Calculated properties

hexagonal Mn$_{3}$Fe$_{3}$Sn$_{2}$ (space group P$\bar{6}$m2), biaxially strained by +3% in the (0001) plane by LDA (remark: doubtful: the cell may not be fully relaxed) → density of states within about 0.2 eV of the Fermi level 0.949 states/eV per atom, spin polarisation near the Fermi level -26.12 %, largest spin moment on one atom 3.167 μB
α-tungsten diphosphide, -2.4% uniaxial strain parallel to [001] by PET-MAD-S 1.6 (machine-learned potential) → volume 14.5 Å³ per atom [observed: unstrained WP2 (C2/m): volume 14.60 Å³/atom (diffraction)]
rhombohedral cobaltous carbonate (space group R$\bar{3}$c) by PBEsol → volume 9.0 Å³ per atom [observed: volume 9.37 Å³/atom (diffraction)]
hexagonal NbMnSi (space group P$\bar{6}$2m) by r2SCAN → calculated band gap 0.00 eV